Computed values

wurtzite silicon carbide (12 GPa, wurtzite starting geometry) was studied in PET-OMat-S (machine-learned potential), where its V/N equals 10.0 Å³/atom. In the lab, SiC (P63mc) at ambient pressure shows a volume of 10.34 Å³/atom (diffraction).
AlBNSb in P-6m2 was studied in PBE+D3(BJ), where its V/N equals 17.6 Å³/atom.